According to DFT (PBEsol), trigonal ordered In<sub>0.5</sub>Al<sub>0.5</sub>N [#156] (uniaxial strain ∥ [0001]: -0.75%) (remark: without LO-TO splitting) has a highest optical phonon frequency at Γ of 713 cm⁻¹. According to DFT (r2SCAN), trigonal ordered In<sub>0.5</sub>Ga<sub>0.5</sub>P [#156] ((0001)-plane biaxial strain: +1.2%) (remark: without LO-TO splitting) has a highest optical phonon frequency at Γ of 354 cm⁻¹. When unstrained In0.5Ga0.5P (alloy, F-43m) is measured, the highest zone-centre phonon is 372 cm⁻¹ (infrared transmission). According to SevenNet-0 (machine-learned potential), tetragonal La<sub>2</sub>MnCoSi<sub>2</sub> [#115] (remark: without LO-TO splitting) has a highest optical phonon frequency at Γ of 364 cm⁻¹. According to DFT-LDA, trigonal HgMnS<sub>2</sub> [#156] (remark: not the ground state; without LO-TO splitting) has a highest optical phonon frequency at Γ of 312 cm⁻¹. According to DFT (PBE), monoclinic ordered Sc<sub>0.75</sub>In<sub>0.25</sub>N [#12] (at 1.5 GPa) (remark: without LO-TO splitting) has a highest optical phonon frequency at Γ of 602 cm⁻¹. At the PBE+D3(BJ) level, trigonal elemental selenium [#152] (+4.5% biaxial strain in (0001), no Poisson relaxation) (remark: without LO-TO splitting) shows a highest optical phonon frequency at Γ of 207 cm⁻¹. When unstrained Se (trigonal, P3121) is measured, the highest zone-centre phonon is 29.5 meV (A1 mode, Raman). According to PET-MAD-S 1.6 (machine-learned potential), tetragonal WTiO<sub>4</sub> [#119] ((001)-plane biaxial strain: -1%) (remark: without LO-TO splitting) has a highest optical phonon frequency at Γ of 665 cm⁻¹. At the LAK level, cubic strontium titanium oxide [#221] (remark: without LO-TO splitting) shows a highest optical phonon frequency at Γ of 536 cm⁻¹. In the lab, it shows a highest zone-centre phonon of 546.1 cm⁻¹ (cubic perovskite, single crystal, 300 K, FTIR reflectivity). At the DFT (PBEsol) level, orthorhombic GeTiO<sub>4</sub> [#65] (remark: without LO-TO splitting) shows a highest optical phonon frequency at Γ of 799 cm⁻¹. At the MACE-MPA-0 (machine-learned potential) level, B2 IrAl [#221] (uniaxial strain ∥ [111]: -3%) (remark: without LO-TO splitting) shows a highest optical phonon frequency at Γ of 317 cm⁻¹. At the PET-MAD-S 1.6 (machine-learned potential) level, trigonal ordered ZnS<sub>0.5</sub>Se<sub>0.5</sub> [#156] (remark: without LO-TO splitting) shows a highest optical phonon frequency at Γ of 327 cm⁻¹. According to PET-OMAD-S+D3(BJ) (machine-learned potential), BaMgS2 [R-3m] (remark: without LO-TO splitting) has a highest optical phonon frequency at Γ of 275 cm⁻¹. According to DFT (r2SCAN), hexagonal CdZn<sub>2</sub>O<sub>3</sub> [#186] (uniaxial strain ∥ [0001]: +0.8%) (remark: without LO-TO splitting) has a highest optical phonon frequency at Γ of 581 cm⁻¹. At the MACE-MPA-0 (machine-learned potential) level, rhombohedral ZrMoN<sub>2</sub> [#166] (remark: without LO-TO splitting) shows a highest optical phonon frequency at Γ of 430 cm⁻¹. According to DFT (PBE), SnO2 [P42/nmc] (on the lattice of ZrO2) (remark: without LO-TO splitting) has a highest optical phonon frequency at Γ of 673 cm⁻¹. In experiments on unstrained SnO2 (rutile, P42/mnm), the highest zone-centre phonon is 776 cm⁻¹ (single crystal, B2g, Raman). According to PET-OMat-S (machine-learned potential), cubic CoAuCuIn [#216] (remark: without LO-TO splitting) has a highest optical phonon frequency at Γ of 183 cm⁻¹. At the PET-OMat-S (machine-learned potential) level, tetragonal Mg<sub>2</sub>PdZn [#123] (remark: without LO-TO splitting) shows a highest optical phonon frequency at Γ of 277 cm⁻¹. According to DFT (PBEsol), trigonal Al<sub>2</sub>NP [#156] ((0001)-plane biaxial strain: -2%) (remark: without LO-TO splitting) has a highest optical phonon frequency at Γ of 645 cm⁻¹. According to PET-MAD-S 1.6 (machine-learned potential), a 2D sheet of WReO<sub>6</sub> (+4.8% in-plane biaxial strain) (remark: without LO-TO splitting) has a highest optical phonon frequency at Γ of 1066 cm⁻¹. At the DFT (PBEsol) level, hexagonal TiWN<sub>2</sub> [#187] (at 4 GPa) (remark: without LO-TO splitting) shows a highest optical phonon frequency at Γ of 640 cm⁻¹. At the DFT (PBEsol) level, InBN2 [P3m1] (remark: without LO-TO splitting) shows a highest optical phonon frequency at Γ of 1138 cm⁻¹. At the PET-OMat-S (machine-learned potential) level, orthorhombic NbZrV<sub>2</sub>Si<sub>4</sub> [#25] (remark: without LO-TO splitting) shows a highest optical phonon frequency at Γ of 405 cm⁻¹. At the DFT-LDA level, tetragonal lead titanium oxide [#99] (+3.6% biaxial strain in (100), no Poisson relaxation) (remark: without LO-TO splitting) shows a highest optical phonon frequency at Γ of 667 cm⁻¹. Experimentally, unstrained PbTiO3 (tetragonal, P4mm) has a highest zone-centre phonon of 794 cm⁻¹ (single crystal, A1(LO3) mode, Raman). At the DFT (PBEsol) level, trigonal Ga<sub>2</sub>NP [#156] (remark: without LO-TO splitting) shows a highest optical phonon frequency at Γ of 564 cm⁻¹. According to DFT (r2SCAN), δ-ZrH2 [Fm-3m] (remark: without LO-TO splitting) has a highest optical phonon frequency at Γ of 1231 cm⁻¹. According to PET-OMAD-S+D3(BJ) (machine-learned potential), CaCdF4 [P4/mmm] (+1.6% biaxial strain in the (100) plane, other dimensions held) (remark: without LO-TO splitting) has a highest optical phonon frequency at Γ of 375 cm⁻¹. At the vdW-DF-C09 level, hexagonal B<sub>2</sub>NAs [#187] (remark: without LO-TO splitting) shows a highest optical phonon frequency at Γ of 1200 cm⁻¹. At the Tersoff (force field) level, rhombohedral ordered Si<sub>0.5</sub>Ge<sub>0.5</sub> [#166] (+3% uniaxial deformation along [11-20], cell otherwise fixed) (remark: without LO-TO splitting) shows a highest optical phonon frequency at Γ of 489 cm⁻¹. Experimentally, Si0.5Ge0.5 (diamond-type random alloy, Fd-3m) has a highest zone-centre phonon of 490 cm⁻¹ (film, 300 K, Raman scattering). At the DFT (PBEsol) level, trigonal ordered Ga<sub>0.5</sub>Al<sub>0.5</sub>N [#156] (remark: without LO-TO splitting) shows a highest optical phonon frequency at Γ of 700 cm⁻¹. According to DFT (PBE), tetragonal ordered Mg<sub>0.5</sub>Cd<sub>0.5</sub>Te [#115] (remark: without LO-TO splitting) has a highest optical phonon frequency at Γ of 246 cm⁻¹. According to PET-OMat-S (machine-learned potential), tetragonal KMgAs [#129] (remark: without LO-TO splitting) has a highest optical phonon frequency at Γ of 286 cm⁻¹. At the PET-MAD-S 1.6 (machine-learned potential) level, tetragonal In<sub>2</sub>S<sub>2</sub>Te [#139] (remark: without LO-TO splitting) shows a highest optical phonon frequency at Γ of 260 cm⁻¹.